First-principles data

(010)-oriented In$_{3}$GaTe$_{4}$ surface (#2), 13.9-Å-thick slab | rev-vdW-DF2 | density of states within about 0.2 eV of the Fermi energy 0.258 states/eV per atom
SnPt2S2Se4 (C2) | rev-vdW-DF2 | atomic volume 23.0 Å^3/atom
Hf3Zr2N5 (C2/m), Sn substituting for Zr, 1 in 6 | DFT-PBE | density of states within about 0.4 eV of the Fermi energy 0.295 states/eV per atom
(010)-oriented Sb$_{4}$Se$_{3}$Te$_{3}$ surface (#12), 4.1-Å-thick slab | DFT-PBEsol | valence band maximum below the vacuum level 5.06 eV
calcite-type InBO3 (R-3c), neutral B vacancy, 40-atom cell | DFT-r2SCAN | mean outward relaxation of the nearest neighbours around the defect -0.045 Å | greatest distance moved by any host atom 0.049 Å
(001)-oriented beta-MnB surface, 8.2-Å-thick slab | DFT-r2SCAN (remark: doubtful) | WF 4.56 eV
simple cubic Ge | SevenNet-0 (machine-learned potential) | atomic volume 19.5 Å^3/atom; vs measured: Ge (Fd-3m): volume = 22.63 Å³/atom (diffraction)
TaNbO$_{5}$ (#26), point defect $\mathrm{Ru_{Ta}}$, site fraction 1/4 | DFT-PBEsol | lattice parameter a 3.510 Å | cell parameter along the b axis 12.10 Å | c lattice constant 5.527 Å | average distance from the dopant site to its 5 nearest neighbors 1.875 Å | relative change in volume per atom -3.017 %
Pb2SnGeCl8 (Pm) | PET-OMat-S (machine-learned potential) | atomic volume 30.3 Å^3/atom
(111)-oriented Cs$_{2}$TaCl$_{6}$ surface (#225), 6.1-Å-thick slab | DFT-r2SCAN | WF 3.17 eV
SnSi6C7 (R3m), Ga substituting for Si (site 5 of 6), 5.56% Ga | DFT-PBEsol | lattice parameter a 3.152 Å | c lattice constant 54.60 Å | average distance from the dopant site to its 4 nearest neighbors 2.005 Å | relative change in volume per atom 0.764 %
Ti4VCN4 (R3m), O substituting for N (site 3 of 4), 25% O | DFT-PBE (remark: doubtful) | highest spin moment of any atom 1.363 μ_B
V$_{3}$Mn$_{3}$Ga$_{2}$N$_{2}$ (#115) | DFT-PBE | density of states within about 0.4 eV of the Fermi energy 0.913 states/eV per atom | spin polarization P close to the Fermi level -11.24 % | highest spin moment of any atom 1.866 μ_B
(11$\bar{2}$0)-oriented AlB2-type MoB$_{2}$ surface, 10.6-Å-thick slab | DFT-r2SCAN | average nearest-neighbor distance 1.944 Å | height difference between the highest and lowest nuclei in the film 9.201 Å | shortest interatomic contact 1.686 Å
In2ScAlN4 (Cm), (010) surface, 3.4 Å film | DFT-PBE | valence band maximum below the vacuum level 4.93 eV
NiO$_{8}$Cl$_{2}$ (#148), sheet, 1 monolayer | LDA+U | conduction band minimum below the vacuum level 5.43 eV